| Crystal | Space group | Case | Method | Remark | Result | experiment |
|---|---|---|---|---|---|---|
| Na₂CuAs | Cmcm, No. 63 | - | r2SCAN | - | volume 21 Å³/atom | - |
| W₂IrRu | I4/mmm, No. 139 | - | TPSS | - | density of states within about 0.2 eV of the Fermi level 0.760 states/eV per atom; mean Fermi velocity 6.015 10⁵ m/s | - |
| Au3Hg2In3Te8 | P-4 | - | HSE06 | - | volume 34 Å³/atom | - |
| TaNbCuNi | P4mm | - | LDA | - | density of states within about 0.2 eV of the Fermi level 0.613 states/eV per atom; mean Fermi velocity 3.278 10⁵ m/s | - |
| monoclinic gallium(III) selenide | - | - | HSE12 | - | calculated smallest direct gap 2.269 eV | band gap = 1.98 eV (β, 300 K, electrical) |
| KGaS₃ | Cmc2₁, No. 36 | - | r2SCAN | doubtful | mean electronic relative permittivity 6.043; long-wavelength refractive index (mean over directions) 2.458 | - |
| C54 titanium disilicide | Fddd, No. 70 | (001) biaxial strain, ε = -2.4% | MACE-MPA-0 (machine-learned potential) | - | lowest optical phonon at the zone centre (negative if imaginary) 185.6 cm⁻¹ | - |
| AgCuHgGeSe₄ | I4̄, No. 82 | (100) biaxial strain, ε = -0.5% | PET-MAD-S 1.6+D3(BJ) (machine-learned potential) | - | lowest optical phonon at the zone centre (negative if imaginary) 19.53 cm⁻¹ | - |
| Hf₃PtSe₈ | P3̄m1, No. 164 | (0001) biaxial strain, ε = -1.6% | HSE06+D3(BJ) | - | calculated band gap 0.3 eV | - |
| Sn3GeO8 | P-4m2 | - | r2SCAN+D3(BJ)-ATM | - | volume 13 Å³/atom | - |
| cobalt monogermanide | Pnma, No. 62 | (010) biaxial strain, ε = -1% | vdW-DF-cx | - | density of states within about 0.2 eV of the Fermi level 0.810 states/eV per atom | - |
| CsAuCdSe₂ | Cmme, No. 67 | (001) biaxial strain, ε = -0.75% | PET-OMAD-S (machine-learned potential) | - | energy relative to the unstrained cell 0.272 meV/atom; mean in-plane stress, positive in tension -0.192 GPa | - |
| Y₂OH₄ | R3̄m, No. 166 | - | HSE06 | - | elastic constant C13 41.46 GPa; elastic constant C33 196.8 GPa; elastic constant C44 56.89 GPa; Poisson's ratio (Hill average) 0.253; longitudinal speed of sound in a polycrystal 6.359 km/s; transverse speed of sound in a polycrystal 3.659 km/s | - |
| BaIrSiO₆ | P312, No. 149 | +2% strain applied along the [112̄0] axis | vdW-DF-C09 | - | net magnetic moment 0.1 μB/atom | - |
| zircon-type hafnium silicate | - | - | vdW-DF3-opt2 | - | volume 11 Å³/atom | volume = 10.73 Å³/atom (diffraction) |
| CuAg | P-6m2 | - | vdW-DF3-opt1 | - | calculated band gap 0.0 eV | - |